Calculated properties

Q: What does PBEsol give for tetragonal InHfTi in P4/nmm?
A: The V/N is 20.7 Å3/atom.

Task: estimate the PET-OMat-S (machine-learned potential) result for FeAg9Zn2 in P4/mmm.
Answer: V/N 16.9 Å3/atom

Q: What does MACE-MPA-0 (machine-learned potential) give for tetragonal TaNa3Se4 in I-42m?
A: The V/N is 32.7 Å3/atom.

Task: estimate the r²SCAN result for HgSnSTe in R3m.
Answer: V/N 26.3 Å3/atom

Q: What does PBEsol give for triclinic AuAgLi2As4 in P1?
A: The V/N is 19.5 Å3/atom.

Q: What does MACE-MPA-0 (machine-learned potential) give for trigonal CrNaSe2 in P-3m1 (under 4.5 GPa pressure)?
A: The V/N is 19.8 Å3/atom.
Experiment gives CrNaSe2 (R-3m) at ambient pressure a volume of 20.50 Å³/atom (300 K, diffraction).

Q: What does PBEsol give for cubic BiCoTi in F-43m?
A: The V/N is 17.5 Å3/atom.

Q: What does LDA give for SnGe in Amm2 (-1.5% uniaxial strain along [100])?
A: The V/N is 22.0 Å3/atom.

Q: What does r²SCAN give for triclinic Pd4Ge in P-1?
A: The V/N is 14.9 Å3/atom.

Task: estimate the r2SCAN+D4 result for C18H12Br4 in P-1.
Answer: V/N 12.8 Å3/atom

Task: estimate the PBEsol result for orthorhombic AuRbSe in Cmcm ((001) biaxial strain, ε = +2%).
Answer: V/N 32.7 Å3/atom
As measured, unstrained AuRbSe (Cmcm) has a volume of 31.76 Å³/atom (diffraction).

Task: estimate the GAM result for tetragonal InCo2Nb2 in P4/mbm.
Answer: V/N 15.5 Å3/atom